| compound | space group | case | measured | functional | remark | result |
|---|---|---|---|---|---|---|
| Cd$_5$S$_4$Se | I$\bar{4}$m2 | - | - | GGA-PBEsol | - | computed band gap 0.84 eV |
| In2GaAlN4 | Pm | - | - | PET-OMat-S (machine-learned potential) | - | volume 13.6 Å³/atom |
| V$_3$CrO$_8$ | Cmmm | +1% biaxial strain in the (001) plane | - | revPBE | - | density of states within about 0.4 eV of the Fermi level 0.408 states/eV per atom; spin polarisation near the Fermi level 82.29 %; largest spin moment on one atom 2.426 μB |
| Cu2InAlO4 | P-3m1 | - | - | RPBE | - | volume 12.5 Å³/atom |
| TaVS$_5$ | I4mm | - | - | GGA-PBE | - | density of states within about 0.2 eV of the Fermi level 0.573 states/eV per atom |
| Ca$_5$As$_3$H | P6$_3$/mcm | - | - | GGA-PBEsol | - | hole mass (harmonic mean over directions) 0.173 m_e |
| In2Ga3AlP6 | P3m1 | - | - | GGA-PBEsol | - | lowest optical phonon at the zone centre (negative if imaginary) 40.14 cm⁻¹ |
| WMoO6 | Pm | -1.2% uniaxial strain along [010] | - | rVV10 | - | volume 12.9 Å³/atom |
| MoSb$_2$ | Pnnm | - | - | GGA-PBEsol | - | density of states within about 0.2 eV of the Fermi level 0.801 states/eV per atom |
| Mg$_2$SSe | R$\bar{3}$m | +2.4% biaxial strain in the (11-20) plane, other dimensions held | - | GGA-PBEsol | - | lowest optical phonon at the zone centre (negative if imaginary) 113.8 cm⁻¹ |
| Mn$_2$STe | Pm | +1.5% uniaxial strain along [100] | - | HSE06 | - | magnetic moment 0.00 μB/atom |
| α-Al$_2$O$_3$ | R$\bar{3}$c | - | band gap 8.7 eV (α, single crystal) | LDA | - | computed band gap 6.39 eV |
| SnGeC14 | P-4m2 | +0.5% biaxial strain in the (001) plane | - | LDA | - | energy relative to the unstrained cell 0.844 meV/atom; mean in-plane stress, positive in tension 3.680 GPa |
| B2NSb | P-6m2 | - | - | PBEsol0 | - | computed band gap 0.00 eV |
| Co$_4$N | P$\bar{4}$3m | - | - | GGA-PBEsol | - | formation energy 0.21 eV/atom |
| TiGeO$_4$ | Cmmm | -1.6% biaxial strain in the (001) plane | - | B3LYP | - | computed smallest direct gap 3.092 eV |
| Na$_9$Ga$_4$ | Cmcm | +3% biaxial strain in the (001) plane, other dimensions held | - | r²SCAN | - | energy relative to the unstrained cell 6.527 meV/atom; mean in-plane stress, positive in tension 1.270 GPa |
| MgZn$_5$O$_6$ | P31m | -1.5% biaxial strain in the (0001) plane | - | rigid-ion Morse (force field) | - | volume 11.6 Å³/atom |
| TaVC$_2$ | P3m1 | - | - | PET-OMat-S (machine-learned potential) | without LO-TO splitting | highest zone-center phonon 668 cm-1 |
| Na$_3$Ag$_2$Cl$_5$ | C2/m | +0.75% uniaxial strain along [001] | - | GGA-PBE | - | lattice constant a 13.12 Å; lattice constant b 4.017 Å; lattice constant c 9.864 Å; density 3.392 g/cm³; mean distance to the nearest neighbour 2.817 Å; shortest distance from Ag to its first shell of neighbours 2.816 Å |
| β-BiI | C2/m | +2.4% biaxial strain in the (100) plane | unstrained BiI (C2/m): volume 39.78 Å³/atom (diffraction) | LDA | - | volume 39.2 Å³/atom |
| ScInO$_3$ | R32 | +2% biaxial strain in the (0001) plane | - | GGA-PBEsol | - | hole mass (harmonic mean over directions) 2.645 m_e; energy relative to the unstrained cell 9.576 meV/atom; mean in-plane stress, positive in tension 6.439 GPa |
| InGaS$_2$ | - | isolated sheet, +0.5% biaxial strain in its plane | - | MACE-MPA-0 (machine-learned potential) | - | energy relative to the unstrained cell 0.414 meV/atom; mean in-plane stress, positive in tension 0.414 N/m |
| Au3Ag2In2Sn2 | Imm2 | - | - | GGA-PBE | - | lattice constant a 4.591 Å; lattice constant b 4.685 Å; lattice constant c 19.85 Å; density 9.907 g/cm³; mean distance to the nearest neighbour 2.823 Å; shortest distance from Au to its first shell of neighbours 2.814 Å |
| Zr$_2$Nb$_3$C$_2$N$_3$ | R3m | -1% biaxial strain in the (11-20) plane | - | PET-OMat-S (machine-learned potential) | - | energy relative to the unstrained cell 3.461 meV/atom; mean in-plane stress, positive in tension -4.810 GPa |
| Mn$_2$CoNiAs$_2$ | R3m | at 6 GPa | - | GGA-PBEsol | - | density of states within about 0.2 eV of the Fermi level 0.365 states/eV per atom; spin polarisation near the Fermi level 100 %; largest spin moment on one atom 3.286 μB |
| WS$_2$ | P6$_3$/mmc | +1.5% uniaxial strain along [1-100] | unstrained WS2 (P63/mmc): volume 17.68 Å³/atom (diffraction) | LDA | - | volume 17.2 Å³/atom |
| pyrochlore Lu2Hf2O7 | Fd-3m | - | - | MACE-MPA-0 (machine-learned potential) | - | bulk modulus 193 GPa |
| hexagonal Gd2O3 | P-3m1 | -1.5% uniaxial strain along [1-100] | - | GGA-PBEsol | - | mean transverse strain 0.684 % |
| Sn$_2$PtSe$_6$ | P$\bar{3}$m1 | +2.4% uniaxial strain along [11-20], other dimensions held | - | PET-MAD-S 1.6+D3(BJ) (machine-learned potential) | - | energy relative to the unstrained cell 5.096 meV/atom; uniaxial stress, positive in tension 2.730 GPa |
| PbHgBr$_4$ | - | isolated sheet | - | HSE06@PBE | - | computed smallest direct gap 3.362 eV |
| YInAl$_2$N$_4$ | Pmmm | - | - | GGA-PBE | - | computed smallest direct gap 1.206 eV |